Computed values

Experiment gives GaP (P63mc) a band gap of 2.19 eV (nanostructure, film, 10 K, photoluminescence excitation). At the SCAN0 level, wurtzite GaP (space group P63mc) (+3.6% biaxial strain in the (10-10) plane) shows a theoretical band gap Eg of 2.5 eV.

According to rVV10, hexagonal TiSTe (space group P-6m2) has a lattice parameter along the a axis of 3.521 Å, a c of 13.11 Å, a density ρ of 4.899 g cm⁻³ and an average nearest-neighbor distance ⟨dNN⟩ of 2.651 Å.

When unstrained WS2 (P63/mmc) is measured, the volume is 17.68 Å³/atom (diffraction). According to r2SCAN+D3(BJ), 2H-WS2 (space group P63/mmc) (+2% uniaxial strain along [1-100]) has a cell volume per atom of 18 Å³/atom.

According to DFT (r2SCAN), cubic ordered PdAl0.75Ga0.25 (space group Im-3m) has a DOS near EF (about ±0.4 eV) of 0.292 states/eV per atom, a max. Γ phonon freq. (computed cell) of 277.3 cm⁻¹ and an alloy formation enthalpy from the Pm-3m parent compounds PdAl and PdGa of 3.112 meV per atom.

According to MACE-MPA-0 (machine-learned potential), rhombohedral Mg2Pb3S5 (space group R-3m) has an elastic stiffness constant C44 of 38.21 GPa, a Poisson's ratio (Voigt–Reuss–Hill average) of 0.294, a longitudinal wave speed cL in a polycrystal of 3.943 km/s, a speed of sound (shear waves, polycrystal) of 2.131 km/s and a Debye temperature ΘD from the average sound velocity of 248.1 K.

At the AM05 level, SnMg3O4 (space group P-4m2) shows a theoretical minimum direct band gap of 0.458 eV.

According to r2SCAN+D3(BJ)+SOC, monoclinic SbN2SeS (space group C2/m) has an E_form of -0.1 eV per atom.

According to DFT (PBEsol), trigonal NiCu2 (space group P-3m1) (uniaxial strain ε = +0.75% along [11-20]) has a DOS near EF (about ±0.2 eV) of 0.594 states/eV per atom, an average band velocity magnitude at EF of 4.757 10⁵ m/s, a strain energy per atom of 0.450 meV per atom and a tension-positive uniaxial stress of 1.631 GPa.